Calculated properties

* GePt3Si3Zr (Pm, no. 6), pressurized to 12 GPa: DFT (PBEsol) cell volume per atom 14.7 Å3/atom
* L21 MnRh2Sn: DFT (PBEsol) cell volume per atom 14.9 Å3/atom; vs experiment: volume 15.27 Å³/atom (diffraction)
* WMo (Cmmm), -1% biaxial strain in the (100) plane: MACE-MPA-0 (machine-learned potential) cell volume per atom 15.7 Å3/atom
* ordered Cd0.5Zn0.5S (P-4m2, no. 115), (001)-plane biaxial strain: -3%: DFT (PBE) (remark: without LO-TO splitting) ω_max(Γ) 306 cm-1
* CdHf2 (I4/mmm, no. 139): DFT (PBE) lowest optical phonon frequency at Γ (imaginary shown as negative) 82.09 cm-1
* BaSmMnO4 (Aem2): PBE+U cell parameter a 5.603 Å, unit cell dimension b 5.501 Å, unit-cell parameter c 13.16 Å
* Cu (Fm-3m): DFT (PBEsol) (remark: doubtful) longitudinal wave speed c_L in a polycrystal 5.226 km s⁻¹, polycrystalline shear wave velocity 2.565 km s⁻¹, θ_D from elastic constants 382.6 K; vs experiment: longitudinal speed of sound 4.86 km/s (298 K, isotropic average from elastic moduli), transverse speed of sound 2260 m/s (mean value), Debye temperature 310 K (fcc, approximate, temperature dependent)
* AlMgO4Sc (R3m, no. 160): DFT (PBEsol) theoretical E_g (direct) 4.270 eV
* Ni7Pd (Fm-3m, no. 225): MACE-MPA-0 (machine-learned potential) longitudinal wave speed c_L in a polycrystal 5.955 km s⁻¹, polycrystalline shear wave velocity 3.147 km s⁻¹, θ_D from elastic constants 463.2 K
* Cl4CoLi2 (Cmmm, no. 65), ε_biax = -4.5% in the (001) plane, all other strains zero: DFT (PBEsol) magnetic moment per atom 0.43 μB/atom; vs experiment: unstrained Cl4CoLi2 (Cmmm): saturation moment per atom 0.34 μB (powder, in a saturating field, 2.5 K, SQUID magnetisation at 70 kOe)
* S3SeSnZr (P3m1, no. 156), (0001)-plane biaxial strain: -1.2%: HSE06 hybrid DFT theoretical E_g (direct) 2.013 eV
* B1 AlAs: GFN1-xTB (tight binding) (remark: without LO-TO splitting) ω_max(Γ) 230 cm-1; vs experiment: AlAs (zinc blende, F-43m): highest zone-centre phonon 363 cm⁻¹ (Raman)
* Ti2Si3C5 (R3m): DFT-LDA (remark: doubtful) electron effective mass 0.98 mₑ
* rutile GeO2 (P42/mnm, no. 136), under uniaxial strain of +1.6% in the [100] direction: WC electron effective mass 0.20 mₑ
* MnO6Pb2Ti (P4/mmm, no. 123), under uniaxial strain of -0.8% in the [110] direction: CHGNet 0.3.0 (machine-learned potential) cell volume per atom 12.2 Å3/atom
* TaTi2PtSi4 (Pmmm): PBE+SOC DOS within ~0.2 eV of E_F 0.741 states/eV per atom